Calculated properties

At the r2SCAN+U level, BaFe2TiO6 (space group Cm) shows a calculated band gap of 1.1 eV. According to r2SCAN+rVV10, Co5SiP2 (space group P1) has a calculated band gap of 0.0 eV. At the r2SCAN+U level, Lu3GaO6 (space group Ia-3) shows a calculated band gap of 2.2 eV. At the r2SCAN+rVV10 level, ZrNbMoS5 (space group P3) shows a calculated band gap of 0.0 eV. According to HSE06, In4C3PH11F12 (space group Cm) has a calculated band gap of 2.3 eV. At the r²SCAN level, BaTi2PdAs4 (space group P-1) shows a calculated band gap of 0.0 eV. At the r²SCAN level, SrHf2CoP4 (space group R-3m) shows a calculated band gap of 0.0 eV. According to HSE06, LuMoO4F (space group P21/c) has a calculated band gap of 5.4 eV. According to r²SCAN, Cr4Ga17Ge4 (space group I4/m) has a calculated band gap of 0.0 eV. At the DD-RSH-CAM with spin-orbit coupling level, Ag2SeO3 (silver(I) selenite) (space group P21/c) shows a calculated band gap of 4.5 eV. Measurements on it find a band gap of 3.72 eV (powder, diffuse reflectance). According to HSE06, Sb2Te3 (diantimony tritelluride) (space group Pbcn) has a calculated band gap of 0.3 eV. When Sb2Te3 (phase not stated) is measured, the band gap is 0.3 eV (approximate value, p-type). At the r2SCAN+rVV10 level, InAsSe3 (space group C2/m) shows a calculated band gap of 0.7 eV. At the HSE06 level, Mg6Mo2O9 (space group P-31m) shows a calculated band gap of 3.6 eV. According to r²SCAN, InNbWN4 (space group R3) has a calculated band gap of 1.1 eV. At the r2SCANh level, La2TiNbO3N3 (space group R3) shows a calculated band gap of 2.4 eV. According to HSE06, Cs3(AsF6)F (space group P4/mbm) has a calculated band gap of 1.8 eV. According to GW (G0W0 from r2SCAN), SrGa2Si2O8 (space group P21/c) (start: r²SCAN) has a calculated band gap of 7.4 eV. According to HSE06, TeS7 (space group P21/c) has a calculated band gap of 2.6 eV. According to G0W0 with spin-orbit coupling, Rb2YSbS4 (space group R-3m) has a calculated band gap of 1.8 eV. According to HSE06, BaHg3Fe2Os2O12 (space group Pn-3) has a calculated band gap of 1.8 eV. At the r2SCAN+rVV10 level, CsIBr2 (space group Pnma) shows a calculated band gap of 2.4 eV. At the r2SCAN+U+rVV10 level, VMoF8 (space group P21/c) shows a calculated band gap of 0.7 eV. According to HSE06, BaSrLaSc2AlO8 (space group Pc) has a calculated band gap of 5.2 eV. According to HSE06, ordered Cs0.5Rb0.5Au (space group Amm2) has a calculated band gap of 0.3 eV. At the r2SCAN+rVV10 level, YMg2O2(PO4) (space group C2) shows a calculated band gap of 3.3 eV. At the HSE06 level, Ra2LaNbO6 (space group C2/m) (no spin) shows a calculated band gap of 4.5 eV. According to r²SCAN, CsPdF4 (space group C2/c) has a calculated band gap of 0.4 eV. At the G0W0 with spin-orbit coupling level, OsSbTe (space group P21) shows a calculated band gap of 1.2 eV. At the r²SCAN level, Ca3IrO6 (space group R-3) shows a calculated band gap of 1.0 eV. According to r2SCAN+U, PdRu2O4 (space group P-1) has a calculated band gap of 0.6 eV. According to HSE06+D3, NdPd3H4 (space group P-421m) (remark: 4f levels left out) has a calculated band gap of 0.3 eV. According to HSE06, ferroelectric orthorhombic hafnium(IV) oxide has a calculated band gap of 6.1 eV. Experimentally, HfO2 (phase not stated) has a band gap of 5.5 eV (approximate).